Computed values

formula & space group & system & measured & theory & remark & result \\
\hline
cubic MgNbIrNi & F$\bar{4}$3m & - & - & LAK & - & average DOS within approximately ±0.2 eV of the Fermi level 0.730 states/eV per atom; average electron speed at the Fermi level 3.454 10⁵ m/s \\
TaSnS3Se & P3m1 & - & - & HISS+SOC & - & average DOS within approximately ±0.2 eV of the Fermi level 0.234 states/eV per atom \\
molybdenum & - & uniaxially strained by +0.5% along [110] & Mo (Im-3m): product of resistivity and mean free path = 7.7 10⁻¹⁶ Ω m² (film, 295 K, by Fuchs' model, Fuchs-Sondheimer fit of resistivity against thickness); unstrained Mo (Im-3m): plasma energy = 7.2 eV (295 K, Drude fit) & DFT (r2SCAN) & - & average DOS within approximately ±0.2 eV of the Fermi level 0.569 states/eV per atom; average electron speed at the Fermi level 8.390 10⁵ m/s; directionally averaged bare plasma frequency 8.639 eV; bulk resistivity × MFP, directional mean 6.291 10⁻¹⁶ Ω m²; strain-induced change in total energy 0.422 meV per atom; uniaxial stress (tension positive) 1.621 GPa \\
hexagonal Sr$_2$PdCuP$_2$ & P$\bar{6}$m2 & - & - & DFT (PBEsol) & - & average DOS within approximately ±0.2 eV of the Fermi level 0.220 states/eV per atom \\
Ta8MnMo & P-1 & at 2.5 GPa & - & DFT (r2SCAN) & - & average DOS within approximately ±0.2 eV of the Fermi level 0.870 states/eV per atom \\
cubic NbRu$_2$Ga & Fm$\bar{3}$m & keeping the VRu$_2$Ga lattice & - & SCAN & - & average DOS within approximately ±0.2 eV of the Fermi level 0.046 states/eV per atom \\
orthorhombic W$_2$MoAl & Ama2 & - & - & AM05 & - & average DOS within approximately ±0.2 eV of the Fermi level 0.430 states/eV per atom \\
tetragonal W$_5$Nb$_3$ & P$\bar{4}$m2 & - & - & r2SCAN+SOC & doubtful & average DOS within approximately ±0.2 eV of the Fermi level 0.797 states/eV per atom \\